First-principles data

Compound & Space group & Case & Theory & Remark & Result & observed \\
\hline
Ta$_{2}$NbCN$_{2}$(010) surface & Amm2, orthorhombic & 9.2 Å thick film & PET-MAD-S 1.6 (machine-learned potential) & - & surface energy 3.16 J/m² & - \\
NaBiCl$_{4}$ & C2/m, monoclinic & sheet, 2-layer & PBE+D3(BJ) & - & theoretical smallest direct gap 2.917 eV & - \\
CaMgSi & P-6m2 & - & PET-MAD-S 1.6 (machine-learned potential) & doubtful: it relaxed to a cell whose proportions differ from the given one's by over 8% & formation energy -0.29 eV per atom & - \\
FeCoO$_{2}$(110) surface & P4/mmm, tetragonal & 6.3 Å thick film & DFT-PBEsol & not the ground state & work function 3.95 eV & - \\
ZrSeTe & P3m1, trigonal & neutral Se-on-Zr antisite defect (Se$_{\mathrm{Zr}}$), periodic cell with 27 atoms & revTPSS & - & density of states within about 0.4 eV of the Fermi level 0.222 states/eV per atom & - \\
In4Te2SeS & Pm & - & PBE+D3(BJ) & - & hole mass (harmonic mean over directions) 0.134 m_e; shear modulus (Hill average) 12.96 GPa; Young's modulus (Hill average) 33.13 GPa; highest zone-centre vibration of the computed cell 263.3 cm⁻¹; energy of mixing from In4Se3S and In4Te3S in the Pm structure -0.860 meV/atom; Poisson's ratio (Hill average) 0.279 & - \\
TaTiAl$_{8}$ & P2/m, monoclinic & - & DFT-PBE & - & shortest distance between two atoms 2.771 Å & - \\
Li$_{2}$Mg$_{4}$PtNi & R-3m, rhombohedral & neutral Mg-on-Pt antisite defect (Mg$_{\mathrm{Pt}}$), periodic cell with 32 atoms & DFT-PBE & - & density of states within about 0.4 eV of the Fermi level 0.409 states/eV per atom & - \\
SnSi$_{2}$Ge$_{3}$ & Pmn2$_{1}$, orthorhombic & Al at the Si position (Al$_{\mathrm{Si}}$) (site 1 of 2), sublattice concentration 1/8 & DFT-r2SCAN & - & theoretical gap between filled and empty levels 0.000 eV & - \\
ordered Mg$_{0.6}$Cd$_{0.4}$O(010) surface & Immm, orthorhombic & 4.4 Å thick film & DFT-PBEsol & - & surface energy 0.78 J/m² & - \\
PtPdSi & Amm2, orthorhombic & neutral Si vacancy defect (v$_{\mathrm{Si}}$) (next to 5 Pd and 4 Pt), 36-atom cell, μ$_{i}$ = μ$_{i}$(pure element) & r²SCAN+rVV10 & doubtful: it includes the strain energy of another functional's geometry & formation energy 2.64 eV & - \\
hcp Al & - & - & DFT-r2SCAN & - & density of states within about 0.4 eV of the Fermi level 0.376 states/eV per atom & - \\
AuIn$_{2}$Sn$_{2}$(010) surface & Fmm2, orthorhombic & 7.3 Å thick film & DFT-PBE & doubtful: it includes the strain energy of another functional's geometry & surface energy 0.28 J/m² & - \\
ordered W$_{0.5}$Mo$_{0.5}$Se$_{2}$ & Pmma, orthorhombic & sheet, 1-layer-thick film & rev-vdW-DF2 & - & electron affinity 3.91 eV & - \\
Cu$_{2}$CdSnS$_{4}$ & Fmm2, orthorhombic & - & DFT-PBEsol & - & lattice constant a 7.834 Å; lattice constant b 7.837 Å; lattice constant c 10.82 Å; density 4.865 g/cm³; mean distance to the nearest neighbour 2.335 Å; mean distance from S to its 4 nearest neighbours 2.385 Å & Cu2CdSnS4 (stannite, I-42m): density 4.778 g/cm³ (300 K, X-ray) \\
Re & P63/mmc & (0001) surface, 4.5 Å film & DFT-r2SCAN & - & work function 4.76 eV & Re (hcp, P63/mmc): work function 5.5 eV ((0001) face, highest reported value) \\
ThCl4 & I41/amd & (110) surface, 14.9 Å film & DFT-PBEsol & - & surface energy 0.29 J/m² & - \\
ordered In$_{0.25}$Ga$_{0.75}$Sb$_{0.25}$P$_{0.75}$ & R3m, rhombohedral & - & DFT-r2SCAN & - & volume 23.6 Å³ per atom & - \\
hexagonal Lu$_{2}$O$_{3}$ & - & - & MACE-MPA-0 (machine-learned potential) & - & formation energy -3.77 eV per atom & Lu2O3 (Ia-3): formation enthalpy -1878 kJ/mol (powder, 298 K, combustion calorimetry) \\
TiCrN$_{2}$ & P4/mmm, tetragonal & - & SevenNet-0 (machine-learned potential) & - & volume 9.3 Å³ per atom & - \\
ordered Ta$_{0.5}$Nb$_{0.5}$WSe$_{0.5}$S$_{3.5}$ & Pm, monoclinic & - & rev-vdW-DF2 & - & density of states within about 0.4 eV of the Fermi level 0.345 states/eV per atom & - \\
InGaAl2Sb4 & P222 & Ti substituting for Al (6-fold site), 1 in 8 & DFT-r2SCAN & - & density of states within about 0.4 eV of the Fermi level 0.405 states/eV per atom & - \\
WSeTe & P63mc & sheet, 3 layers & DFT-PBE & doubtful: the gap is so narrow that the bands may be inverted & hole mass (harmonic mean over directions) 0.554 m_e & - \\
ordered Sn$_{0.5}$Ge$_{0.25}$Si$_{0.25}$O$_{2}$ & Cmmm, orthorhombic & Bi at the Sn position (Bi$_{\mathrm{Sn}}$), sublattice concentration 1/4 & PBE0 & - & theoretical widest gap near the Fermi level 1.141 eV; theoretical gap between filled and empty levels 0.000 eV & - \\